Computed values

| crystal | symmetry | case | theory | remark | valence band maximum below the vacuum level [eV] | expt. |
|---|---|---|---|---|---|---|
| SnGeSb2Te5 | Cm | (010) surface, 12.4 Å film | GGA-PBE | - | 4.55 | - |
| zinc monoarsenide(010) surface | Pbca | 11.0 Å film | HSE06@PBE | - | 5.16 | - |
| K2Ge2CS | P3m1 | (11-20) surface, 7.0 Å film | PBEsol+D3(BJ) | - | 1.60 | - |
| MgZn₂Te₃(11-20) surface | P3m1 | 8.7 Å film | GGA-PBE | - | 5.39 | - |
| InGaSeTe | R3m | two-dimensional crystal, 2 layers | PBE+D3(BJ) | doubtful | 4.84 | - |
| alpha-GeSe | Pnma | sheet, 3 layers | rev-vdW-DF2 | - | 4.72 | GeSe (orthorhombic (GeS-type, Pnma)): ionisation energy = 5.47 eV (photoemission) |
| InGaSe2 | R3m | sheet, 1 layer | PBE+D3 | doubtful | 6.04 | - |
| wurtzite CdO | P63mc | (11-20) surface, 3.6 Å film | GGA-PBEsol | - | 5.71 | - |
| WSSe | - | neutral W vacancy in a sheet, 36-atom cell | GGA-PBEsol | doubtful | 4.91 | - |
| Ga₃PAs₂(100) surface | Imm2 | 5.9 Å film | HSE06@PBE | - | 5.50 | - |
| HfO2 | - | (100) film, about 9 Å thick, with Sn for the outermost Hf | HSE | - | 6.38 | - |
| Ga₃Al₃As₂PSb₃(10-10) surface | P31m | 12.5 Å film | HSE06@PBE | - | 4.99 | - |